{"compound": "intermetallic Pd3Bi", "space_group": "Pmma", "system": "(100) face, slab thickness = 7.0 Å", "method": "HSE12", "density of states N(E) averaged over approximately E_F ± 0.2 eV [states/eV per atom]": 0.349}
{"compound": "W7Ni6", "space_group": "R-3m", "system": "(10-11) surface, 4.1 Å film", "method": "DFT (PBEsol)", "density of states N(E) averaged over approximately E_F ± 0.2 eV [states/eV per atom]": 1.229}
{"compound": "ordered W0.8Mo0.2Si2", "space_group": "C2/m", "system": "(100) face, slab thickness = 8.3 Å", "method": "SCAN+rVV10", "density of states N(E) averaged over approximately E_F ± 0.2 eV [states/eV per atom]": 0.401}
{"compound": "Zr2VS4Te2", "space_group": "Cm", "system": "sheet, 2 layers", "method": "r2SCAN meta-GGA", "density of states N(E) averaged over approximately E_F ± 0.2 eV [states/eV per atom]": 0.340, "spin polarization near E_F [%]": 65.01, "max. atomic spin moment m_s [μB]": 1.518}
{"compound": "CaAgCuSi2", "space_group": "I-4m2", "system": "(100) surface, 6.2 Å film", "method": "AM05", "density of states N(E) averaged over approximately E_F ± 0.2 eV [states/eV per atom]": 0.344}
{"compound": "erbium manganese germanide (ErMn2Ge2)", "space_group": "I4/mmm", "method": "PBEsol+U", "density of states N(E) averaged over approximately E_F ± 0.2 eV [states/eV per atom]": 1.351, "spin polarization near E_F [%]": -64.87, "max. atomic spin moment m_s [μB]": 2.350, "expt.": "ordered moment 7.7 μB (for Er)"}
{"compound": "intermetallic Rh4Cu", "space_group": "I4/m", "method": "DFT (PBEsol)", "density of states N(E) averaged over approximately E_F ± 0.2 eV [states/eV per atom]": 1.150, "Voigt–Reuss–Hill shear modulus [GPa]": 131.7, "polycrystalline Young's modulus (Hill) [GPa]": 339.4, "elastic modulus C11 [GPa]": 410.6, "elastic modulus C12 [GPa]": 185.7, "elastic modulus C13 [GPa]": 204.8}
{"compound": "Sc5CO5", "space_group": "C2/m", "system": "(100) face, slab thickness = 14.2 Å", "method": "DFT (PBEsol)", "density of states N(E) averaged over approximately E_F ± 0.2 eV [states/eV per atom]": 0.335}
{"compound": "intermetallic Ti3TaIn2", "space_group": "P4/mmm", "system": "(110) face, slab thickness = 9.3 Å", "method": "r2SCAN+SOC", "density of states N(E) averaged over approximately E_F ± 0.2 eV [states/eV per atom]": 1.321}
{"compound": "TiRu2Pt2Al3", "space_group": "P4mm", "system": "(110) surface, 4.4 Å film", "method": "r2SCAN meta-GGA", "density of states N(E) averaged over approximately E_F ± 0.2 eV [states/eV per atom]": 0.637}
{"compound": "tungsten nickel silicide (WNiSi)", "space_group": "Pnma", "system": "(001) face, slab thickness = 6.9 Å", "method": "r2SCAN+rVV10", "density of states N(E) averaged over approximately E_F ± 0.2 eV [states/eV per atom]": 0.508}
{"compound": "intermetallic YPt2Cu2", "space_group": "I4/mmm", "method": "mTASK", "density of states N(E) averaged over approximately E_F ± 0.2 eV [states/eV per atom]": 0.282}
{"compound": "RuCo6", "space_group": "R-3", "system": "(10-11) surface, 4.1 Å film", "method": "HSE06 hybrid DFT", "density of states N(E) averaged over approximately E_F ± 0.2 eV [states/eV per atom]": 0.118, "spin polarization near E_F [%]": 58.95, "max. atomic spin moment m_s [μB]": 2.320}
{"compound": "barium strontium bismuth oxide (Ba2Sr4Bi3O2)", "space_group": "I4/mmm", "system": "(101) face, slab thickness = 9.9 Å", "method": "HSE06 hybrid DFT", "density of states N(E) averaged over approximately E_F ± 0.2 eV [states/eV per atom]": 0.614}
{"compound": "Hf4C3", "space_group": "R-3m", "system": "(10-11) surface, 11.3 Å film", "method": "N12", "density of states N(E) averaged over approximately E_F ± 0.2 eV [states/eV per atom]": 0.674}
{"compound": "intermetallic WFeIr2", "space_group": "I4/mmm", "system": "(100) face, slab thickness = 3.8 Å", "method": "r2SCAN meta-GGA", "density of states N(E) averaged over approximately E_F ± 0.2 eV [states/eV per atom]": 1.092, "spin polarization near E_F [%]": -10.27, "max. atomic spin moment m_s [μB]": 3.005}
{"compound": "intermetallic TiMo2", "space_group": "P-3m1", "system": "(10-10) face, slab thickness = 7.6 Å", "method": "r2SCAN+rVV10+SOC", "density of states N(E) averaged over approximately E_F ± 0.2 eV [states/eV per atom]": 0.902}
{"compound": "intermetallic W8Mo", "space_group": "I4/mmm", "system": "(110) face, slab thickness = 6.7 Å", "method": "r2SCAN meta-GGA", "density of states N(E) averaged over approximately E_F ± 0.2 eV [states/eV per atom]": 0.801}
{"compound": "PdCu8", "system": "(100) film, about 12 Å thick ({110} on the underlying cubic axes)", "method": "HSE06 hybrid DFT", "remark": "doubtful", "density of states N(E) averaged over approximately E_F ± 0.2 eV [states/eV per atom]": 0.233}
{"compound": "titanium iridium silicide (Ti2IrSi2)", "space_group": "C2/m", "method": "r2SCAN meta-GGA", "density of states N(E) averaged over approximately E_F ± 0.2 eV [states/eV per atom]": 0.625}
{"compound": "ThCr2Si2-type SrCo2Si2", "method": "mBEEF", "density of states N(E) averaged over approximately E_F ± 0.2 eV [states/eV per atom]": 0.304}
{"compound": "intermetallic InGa4Al", "space_group": "C2/m", "system": "(100) face, slab thickness = 13.5 Å", "method": "HSE06 hybrid DFT", "remark": "doubtful", "density of states N(E) averaged over approximately E_F ± 0.2 eV [states/eV per atom]": 0.318}
{"compound": "copper germanide (Cu2Ge)", "space_group": "P4/nmm", "method": "r2SCAN meta-GGA", "density of states N(E) averaged over approximately E_F ± 0.2 eV [states/eV per atom]": 0.331}
{"compound": "lithium iridium silicide (Li2IrSi3)", "space_group": "P6_3/mmc", "system": "(10-10) face, slab thickness = 4.3 Å", "method": "HSE06 hybrid DFT", "remark": "doubtful", "density of states N(E) averaged over approximately E_F ± 0.2 eV [states/eV per atom]": 0.222}
{"compound": "LaPd4Ge2", "space_group": "P42/mnm", "system": "(001) surface, 7.9 Å film", "method": "r2SCAN meta-GGA", "density of states N(E) averaged over approximately E_F ± 0.2 eV [states/eV per atom]": 0.747}
{"compound": "yttrium platinum silicide (Y2PtSi)", "space_group": "Amm2", "method": "r2SCAN meta-GGA", "density of states N(E) averaged over approximately E_F ± 0.2 eV [states/eV per atom]": 0.578, "avg. Fermi velocity v_F [10⁵ m/s]": 3.324}
{"compound": "hafnium zirconium carbide (HfZr2C3)", "space_group": "P-3m1", "system": "(10-10) face, slab thickness = 8.5 Å", "method": "WC", "density of states N(E) averaged over approximately E_F ± 0.2 eV [states/eV per atom]": 0.557}
{"compound": "cesium vanadium sulfide (CsVS2)", "space_group": "C2/c", "system": "(100) face, slab thickness = 10.2 Å", "method": "r2SCAN meta-GGA", "density of states N(E) averaged over approximately E_F ± 0.2 eV [states/eV per atom]": 0.283, "max. atomic spin moment m_s [μB]": 1.090}
{"compound": "intermetallic CoNi3", "space_group": "P4/mmm", "system": "(110) face, slab thickness = 3.5 Å", "method": "vdW-DF2", "density of states N(E) averaged over approximately E_F ± 0.2 eV [states/eV per atom]": 1.514, "spin polarization near E_F [%]": -78.23, "max. atomic spin moment m_s [μB]": 1.865}
{"compound": "vanadium boride (V3B4)", "space_group": "Immm", "system": "(010) face, slab thickness = 4.5 Å", "method": "DFT-LDA", "density of states N(E) averaged over approximately E_F ± 0.2 eV [states/eV per atom]": 0.909}
{"compound": "lanthanum cobalt phosphide (LaCo2P2)", "space_group": "P4/nmm", "method": "r2SCAN meta-GGA", "density of states N(E) averaged over approximately E_F ± 0.2 eV [states/eV per atom]": 0.508, "spin polarization near E_F [%]": -4.61, "max. atomic spin moment m_s [μB]": 0.949, "expt.": "LaCo2P2 (I4/mmm): ordered moment 0.46 μB (single crystal, for Co, 2 K, spontaneous magnetisation per Co)"}
{"compound": "ordered Hf0.5Ti0.5SeTe", "space_group": "Cm", "system": "two-dimensional crystal, 2 layers thick", "method": "HSE06+D3(BJ)", "density of states N(E) averaged over approximately E_F ± 0.2 eV [states/eV per atom]": 0.120}